DFT-PBEsol gives ordered Sc0.75Al0.25N [Cmmm] a bulk modulus of 220 GPa.
In the lab, Mg2Pb (Fm-3m) at ambient pressure shows a volume of 26.38 Å³/atom (293 K, diffraction). PET-OMat-S (machine-learned potential) gives antifluorite Mg2Pb (at 2 gigapascals) a volume of 26.1 Å³/atom.
In experiments on BiFeO3 (R3c) at ambient pressure, the volume is 12.47 Å³/atom (295 K, diffraction). SevenNet-l3i5 (machine-learned potential) predicts that rhombohedral BiFeO3 (at 10 gigapascals) has a volume of 11.7 Å³/atom.
When unstrained W0.5Mo0.5S2 (alloy, P63/mmc) is measured, the band gap is 1.4 eV (photoluminescence at ambient conditions). GW (G₀W₀@PBE) gives ordered W0.5Mo0.5S2 [P-6m2] (biaxial ε∥ = +1.5%, (0001) plane) a calculated band gap of 1.16 eV.
revTPSS gives InAgTi2O6 [I-42m] (remark: doubtful: it includes the strain energy of another functional's geometry) a formation energy of -2.09 eV/atom.
Measurements on Nb3Sn (Pm-3n) find a volume of 18.49 Å³/atom (diffraction). revPBE gives Nb3Sn [Pm-3m] a volume of 19.0 Å³/atom.
SevenNet-0 (machine-learned potential) gives Zr3CN2 [P-3m1] (biaxial ε∥ = +2%, (0001) plane) a volume of 12.9 Å³/atom.
As measured, As2Se3 (phase not stated) has a smallest direct gap of 2.2 eV (single crystal, optical absorption and photoconduction). DFT (LDA) gives As2Se3 [R-3m] (remark: doubtful: the gap is so narrow that the bands may be crossed or inverted) a calculated smallest direct gap of 0.098 eV.